Simulation summary

Calculations on germanium carbide (GeC) in #194 (at 1 GPa) with LDA yield a V/N of 15.1 Å3/atom.
Calculations on Cd₇HgTe₈ in #8 with SevenNet-0 (machine-learned potential) yield a V/N of 36.5 Å3/atom.
Experiment gives RuTa (Pm-3m) a volume of 16.19 Å³/atom (diffraction). With r2SCAN, we obtain for B2 RuTa in Pm-3m a V/N of 15.8 Å3/atom.
Experiment gives SnO2 (P42/mnm) a volume of 11.91 Å³/atom (diffraction). Calculations on tin(IV) oxide (SnO₂) in #180 with PBEsol yield a V/N of 22.6 Å3/atom.
Calculations on Ba2SrHfTi2O9 in Cmmm with PBE yield a V/N of 13.5 Å3/atom.
With PBE+D3(BJ), we obtain for gamma-InSe in R3m a V/N of 29.3 Å3/atom.
Calculations on Rb₂V₂O₅F₂ in #15 with PBE+U yield a V/N of 20.1 Å3/atom.
With PBEsol, we obtain for Co5Ni in P2/m a V/N of 10.4 Å3/atom.
With PBEsol, we obtain for HfSnSi₂O₈ in #119 (+1% biaxial strain in the (110) plane) a V/N of 10.8 Å3/atom.
Measurements on InS (Pnnm) find a volume of 23.29 Å³/atom (diffraction). With r2SCAN, we obtain for indium(II) sulfide (InS) in #186 a V/N of 27.7 Å3/atom.
Calculations on RbKDy₂S₄ in #12 (-3% biaxial strain in the (001) plane) with SevenNet-0 (machine-learned potential) yield a V/N of 25.9 Å3/atom.
Calculations on PtNiSi₃ in #156 with PET-OMat-S (machine-learned potential) yield a V/N of 14.7 Å3/atom.